Calculated properties

* MgCd2S3 [Cmc21]: DFT-r2SCAN total magnetic moment per atom 0.00 μB/atom
* Chevrel phase LiMo6Se8 [R-3]: DFT-r2SCAN (remark: the magnetic order is undecided) total magnetic moment per atom 0.04 μB/atom
* Mn5Ge3 [P63/mcm]: DFT-r2SCAN total magnetic moment per atom 1.93 μB/atom; vs experiment: net moment 1.62 μB/atom (on a bulk sample)
* BiTi8O7 [Cmmm]: DFT-r2SCAN (remark: the magnetic order is undecided) total magnetic moment per atom 0.00 μB/atom
* TiGeSi [Fdd2]: DFT-PBEsol total magnetic moment per atom 0.00 μB/atom
* C6H4BO2Br [C2/c]: DFT-r2SCAN total magnetic moment per atom 0.00 μB/atom
* ScNb2O6 [P21/c]: DFT-r2SCAN (remark: the magnetic order is undecided) total magnetic moment per atom 0.10 μB/atom
* MoRu3 [P-6m2]: DFT-r2SCAN total magnetic moment per atom 0.00 μB/atom